Benchmark for C14H20N2NiO8S2 (P-1)

### Volume
| source | value | notes |
|---|---|---|
| lab | 9.72 Å³/atom | 296 K, diffraction |
| r²SCAN+rVV10 | 9.11 Å³/atom | calculated |